Calculated properties

Nb5S8 [P312] / r²SCAN+rVV10 / ρ_calc 4.98 g/cm3 / energy relative to the most stable decomposition products 12 meV atom⁻¹ / cohesive energy 5.83 eV atom⁻¹ / DOS at E_F 0.28 per eV per atom
Ca4N2BrF [Pm] / DFT (r2SCAN) / ρ_calc 3.07 g/cm3 / energy relative to the most stable decomposition products 62 meV atom⁻¹ / cohesive energy 4.41 eV atom⁻¹
AlTiNi2(211) surface [Fm-3m], spin polarization neglected / DFT (r2SCAN) / work function Φ 4.01 eV
RaSiO3 [P-1] / DFT (r2SCAN) / volume 17.3 A^3/atom
B19 MoIr [Pmma] / DFT (r2SCAN) / bulk elastic modulus 332 GPa
IrSb2 [P21/c] / DFT (r2SCAN) / G 82 GPa / Young's modulus E 204 GPa
GaCdCuS3 [I-42d] / r²SCAN+rVV10 / G 27 GPa / Young's modulus E 73 GPa
BaTa2O6 [P-31m] / G₀W₀@r²SCAN / lowest direct E_g^QP (G0W0 from r2SCAN) 6.81 eV / energy difference between the lowest direct and fundamental quasiparticle gaps (G₀W₀, r²SCAN starting point) 0.14 eV; vs observed: BaTa2O6 (tetragonal, P4/mbm): band gap 3.8 eV
FeCuZn [P4/nmm], (110) surface / DFT (r2SCAN) / work function Φ 4.78 eV
cesium magnesium trichloride [P63/mmc] / AFQMC on the volume (with the RPA's size correction) / B_AFQMC 19.7 GPa / AFQMC equilibrium volume 27.17 A^3/atom / relative change in cell volume on going from DFT to auxiliary-field QMC -0.8 %
Al5C3N [P63mc] / DFT (r2SCAN) / magnetic moment per atom 0.00 μB per atom
dilithium metasilicate [Cmc21] / DFT (r2SCAN) / computed bandgap energy 6.05 eV
rock-salt strontium monotelluride / hybrid DFT (HSE06) / computed bandgap energy 2.44 eV; vs observed: smallest direct gap 3.6 eV (optical spectroscopy)
InSiTe3 [P-31m] / G0W0 with the Wannier-Mott model (from r²SCAN) / energy of the lowest-lying direct excitonic state at the G₀W₀+BSE level 1.31 eV
GaV5C2 [Amm2] / DFT (r2SCAN) / largest site-resolved magnetic moment 1.40 Bohr magnetons / magnetization 0.00 T / abs(P(E_F)) 0.00 % / E(lowest non-FM order) − E(FM) -66 meV per magnetic atom
TcCaO3 [Pnma] / DFT (r2SCAN) / G 91 GPa / Young's modulus E 236 GPa